Simulation summary

HSE06+D3 run on orthorhombic Mo2C finished: a-axis length = 4.650 Å, lattice constant b = 5.940 Å, unit-cell parameter c = 5.130 Å [experiment: a = 4.733, b = 6.029, c = 5.205 Å (orthorhombic beta phase, 300 K, Pbcn setting, powder XRD, on the paper's own axes)]
optB88-vdW run on brucite Mg(OH)2 [P-3m1, trigonal] finished: enthalpy of formation = -1.88 eV per atom [experiment: formation enthalpy = -924.66 kJ/mol (298 K)]